With r²SCAN, we obtain for LuPdAu (I4mm) a mean atomic volume of 19.0 Å^3/atom.
With GGA-PBEsol, we obtain for Lu2Ru (I4/mmm, #139) a mean atomic volume of 22.1 Å^3/atom.
With r²SCAN, we obtain for KDP (KH2PO4) (Fdd2, #43) a mean atomic volume of 12.1 Å^3/atom. Experimentally, it has a volume of 11.85 Å³/atom (diffraction).
With r²SCAN, we obtain for LaRe4Si2 (Cmmm, #65) a mean atomic volume of 17.5 Å^3/atom.
With r²SCAN, we obtain for Ba2Tl3Ga (P3m1, #156) a mean atomic volume of 32.8 Å^3/atom.
With r²SCAN, we obtain for YbGa (Pm-3m, #221) a mean atomic volume of 22.6 Å^3/atom. In experiments on YbGa (P4/mmm), the volume is 22.97 Å³/atom (diffraction).
Calculations on Y2CBr2 (R-3m) with rev-vdW-DF2 yield a mean atomic volume of 23.6 Å^3/atom.
Calculations on KBiOSe (P4/nmm, #129) with HSE yield a mean atomic volume of 24.7 Å^3/atom.
With r²SCAN, we obtain for TbFe2B2 (I4/mmm, #139) (spin-restricted) a mean atomic volume of 12.2 Å^3/atom.
Calculations on K2Pt (I4/mcm, #140) with r²SCAN yield a mean atomic volume of 31.7 Å^3/atom.
With r2SCAN+rVV10, we obtain for Li2Mg4Hf9N14 (C2/m, #12) a mean atomic volume of 11.5 Å^3/atom.
Calculations on Ti2GaH (I4/mcm, #140) with r2SCAN+rVV10 yield a mean atomic volume of 12.6 Å^3/atom.
With HSE, we obtain for Ra2HgWO6 (Fm-3m) a mean atomic volume of 15.5 Å^3/atom.
Calculations on Li3BeAsS (P4/nmm, #129) with r²SCAN yield a mean atomic volume of 14.5 Å^3/atom.
With r2SCAN+rVV10, we obtain for Mg3SbN (P63/mmc) a mean atomic volume of 17.7 Å^3/atom.
With GGA-PBEsol, we obtain for LaCuAl4Si2 (P4/mmm, #123) a mean atomic volume of 17.7 Å^3/atom.
Calculations on K3O(NO2) (P-42_1m, #113) with r2SCAN+rVV10 yield a mean atomic volume of 18.5 Å^3/atom. As measured, K3O(NO2) (I4cm) has a volume of 19.74 Å³/atom (diffraction).
Calculations on yttrium hydride oxide (YHO) (P4/nmm, #129) with r²SCAN yield a mean atomic volume of 12.5 Å^3/atom.
Calculations on Mo2IrB2 (P4/mbm, #127) with r²SCAN yield a mean atomic volume of 11.2 Å^3/atom. As measured, Mo2IrB2 (Pnnm) has a volume of 11.20 Å³/atom (diffraction).
Calculations on RbBi2F7 (Cmcm, #63) with r²SCAN yield a mean atomic volume of 17.8 Å^3/atom.
With r2SCAN+rVV10, we obtain for Pb3InTe4 (Pm-3m, #221) a mean atomic volume of 33.3 Å^3/atom.
Calculations on Ta4AlP (P4/mcc, #124) with r²SCAN yield a mean atomic volume of 16.2 Å^3/atom.
With r²SCAN, we obtain for ErMgIn (P-62m, #189) a mean atomic volume of 24.7 Å^3/atom.
With r²SCAN, we obtain for Ta2W2Al11 (C2/m, #12) a mean atomic volume of 15.3 Å^3/atom.